Computed values

- rhombohedral Bi2Se3 [R-3m], +1.6% biaxial strain in the (0001) plane: PBE+D3(BJ) a 4.211 angstrom, c-axis lattice parameter 27.91 angstrom, theoretical density 7.610 g cm⁻³, mean nearest-neighbor separation 2.919 angstrom, shortest Se nearest-neighbour distance 2.878 angstrom, maximum first-shell bond length around selenium 3.082 angstrom; vs experiment: unstrained Bi2Se3 (tetradymite, R-3m): a = 4.139, c = 28.634 Å (single crystal, hexagonal setting, single-crystal XRD), density = 7.51 g/cm³
- monoclinic HfPtS₄ [P2/m]: rev-vdW-DF2 a 5.740 angstrom, cell parameter along the b axis 3.603 angstrom, c-axis lattice parameter 5.895 angstrom, theoretical density 6.840 g cm⁻³, mean nearest-neighbor separation 2.452 angstrom, β angle of the conventional unit cell 92.09 deg
- trigonal WVS₃Se [P3m1], [112̄0] axis strained uniaxially by +2%: PBE+D3(BJ) a 3.182 angstrom, c-axis lattice parameter 12.07 angstrom, theoretical density 6.356 g cm⁻³, mean nearest-neighbor separation 2.389 angstrom, shortest S nearest-neighbour distance 2.322 angstrom, maximum first-shell bond length around sulfur 2.423 angstrom
- orthorhombic Sm₂CoNiIn [Pbam]: DFT-PBE a 7.340 angstrom, cell parameter along the b axis 14.91 angstrom, c-axis lattice parameter 3.868 angstrom